When BaPbMnO4 (Fmm2) (fixed BaCaMnO4 cell) is calculated with PBEsol (remark: doubtful: it relaxed to a cell whose proportions differ from the given one's by over 8%), the hole mass (harmonic mean over directions) is 0.926 m_e and the largest spin moment on one atom is 2.474 μB.
We ran LDA on Ni2PtAl3 (P3m1) ((10-10) plane strained biaxially by +1%, remaining dimensions unchanged) and found that its density of states within about 0.2 eV of the Fermi level is 0.514 states/eV per atom.
When LaAgIn2Al (I-4m2) is calculated with PBEsol, the density of states within about 0.2 eV of the Fermi level is 0.265 states/eV per atom.
When GaSCl (Amm2) is calculated with HSE06+D3, the lattice constant a is 3.585 Å, the lattice constant b is 7.114 Å, the lattice constant c is 6.611 Å, the density is 2.703 g/cm³, the mean distance to the nearest neighbour is 2.143 Å and the shortest distance from Cl to its first shell of neighbours is 2.123 Å.
We ran PBEsol on CdMg3Zn4Se8 (P3m1) (remark: without LO-TO splitting) and found that its highest zone-center phonon is 333 cm-1.
When Rb2VBr5 (I4mm) is calculated with LDA, the spin polarisation near the Fermi level is 100 % and the largest spin moment on one atom is 1.688 μB.
When HfNbPtS6 (P3m1) (under biaxial strain of -1.5% in the (0001) plane) is calculated with r2SCAN+rVV10, the density of states within about 0.2 eV of the Fermi level is 0.259 states/eV per atom.
We ran r2SCAN+D3(BJ) on Cd2SeO (P-4m2) and found that its volume is 21.1 Å³/atom.
Experiment gives unstrained CaTiO3 (I4/mcm) a volume of 11.76 Å³/atom (298 K, diffraction). We ran rigid-ion Morse (force field) on tetragonal CaTiO3 (I4/mcm) (under uniaxial strain of -0.75% in the [110] direction) and found that its volume is 11.2 Å³/atom.
We ran rVV10 on C3Cl3N3 (C2/c) (at 4 GPa) and found that its electron effective mass is 2.19 m_e.
When YLuAl2O6 (P-3m1) (fixed YLuSc2O6 cell) is calculated with HSE06, the theoretical band gap is 4.35 eV.
We ran r²SCAN on KHSe (P21/m) (remark: doubtful: it relaxed to a cell whose proportions differ from the given one's by over 8%) and found that its transverse speed of sound in a polycrystal is 1.573 km/s and its elastic Debye temperature is 177.3 K.
We ran PBEsol on GaAl2B2Sb5 (R3m) (R3m ordering, 40% unlike pairs) and found that its volume is 24.4 Å³/atom.
We ran PBEsol on BaSr4La (Amm2) and found that its volume is 48.5 Å³/atom.
We ran PBEsol+DMFT on RuCo7 (Pmmm) and found that its theoretical band gap is 0.00 eV.
We ran r²SCAN on FeTi2Si2 (P4/mbm) (+0.5% biaxial strain in the (100) plane) and found that its density of states within about 0.2 eV of the Fermi level is 0.439 states/eV per atom, its spin polarisation near the Fermi level is -20.03 % and its largest spin moment on one atom is 2.280 μB.